Ti6C5O (C2/m); r²SCAN; cell volume per atom: 10.1 A^3/atom
rutile germanium dioxide; r²SCAN; cell volume per atom: 9.3 A^3/atom [observed: volume = 9.21 Å³/atom (diffraction)]
triiron tetraselenide (Fe3Se4) (C2/m); r²SCAN; cell volume per atom: 20.6 A^3/atom [observed: volume = 17.70 Å³/atom (diffraction)]
Mg3Al14O24 (Cm); r²SCAN; cell volume per atom: 9.4 A^3/atom
Cu2MgY (P6_3/mmc); r²SCAN; cell volume per atom: 18.5 A^3/atom
Cu2HgGe0.4Sn0.6S4 (I-42m), disordered solid solution; r²SCAN; cell volume per atom: 20.7 A^3/atom
Ta2Te2Se (C2/m); r2SCAN+rVV10; cell volume per atom: 24.9 A^3/atom
ScGeTe4 (Cmc21); r2SCAN+rVV10; cell volume per atom: 29.7 A^3/atom